| formula | space group | case | theory | remark | result | experiment |
|---|---|---|---|---|---|---|
| SnZn2Cs2Te4 | C2/m | - | HSE06 hybrid DFT | - | lowest q = 0 optical phonon frequency ν_opt (minus sign if imaginary) 38.45 cm^-1 | - |
| brookite TiO2 | Pbca | -1.6% uniaxial strain along [001] | PET-OMat-S+D3(BJ) (machine-learned potential) | - | volume per atom 11 Å³/atom | unstrained TiO2 (Pbca): volume 10.72 Å³/atom (diffraction) |
| Al6Ni2PtCoRu2 | I4mm | - | r2SCAN meta-GGA | - | E_f -0.8 eV/atom | - |
| Ga7As4Sb3 | R3m | at 4 GPa | BEEF-vdW | - | calculated Eg 0.0 eV | - |
| α-CdSO4 | Pmn21 | at 2 GPa | HSE06+BSE | - | n(589 nm) with excitonic effects 1.816 | - |
| Sr5SSe4 | I4/mmm | at 3 GPa | DFT (PBEsol) | without LO-TO splitting | ω_max(Γ) 245 cm^-1 | - |
| Zn2CdMgS4 | P-42m | +2% isotropic strain within the (001) plane | r2SCAN meta-GGA | - | E_strain 3.654 meV/atom; average in-plane stress (σxx + σyy)/2 (tensile > 0) 1.321 GPa | - |
| Al3GaAsP2Sb | Cm | - | optPBE-vdW | - | E_f -0.5 eV/atom | - |
| TiHfSe2Te2 | P-3m1 | +1.5% strain along [11-20], no Poisson relaxation | r2SCAN+D3(BJ) | without LO-TO splitting | ω_max(Γ) 268 cm^-1 | - |
| Sr2AlTaO6 | I4/m | - | SCAN0 | - | volume per atom 12 Å³/atom | - |
| CsRbH4N2 | Pm | +3% biaxial strain in the (001) plane, other dimensions held | DFT (PBEsol) | - | calculated Eg 1.9 eV | - |
| AlNiCo2 | P4/mmm | at 3 GPa | BEEF-vdW | without LO-TO splitting | ω_max(Γ) 350 cm^-1 | - |
| Ni6ZnTi | Cmmm | - | SevenNet-0 (machine-learned potential) | - | E_f -0.3 eV/atom | - |
| MgAg2GeS2Te2 | Fmm2 | - | DFT-LDA | doubtful: it includes the strain energy of another functional's geometry | E_f -0.3 eV/atom | - |
| ScZr4TiSi4 | P4/m | - | PET-OMat-S (machine-learned potential) | - | E_f -0.8 eV/atom | - |
| Ga2NP | R3m | - | DFT (PBEsol) | - | E_f -0.2 eV/atom | - |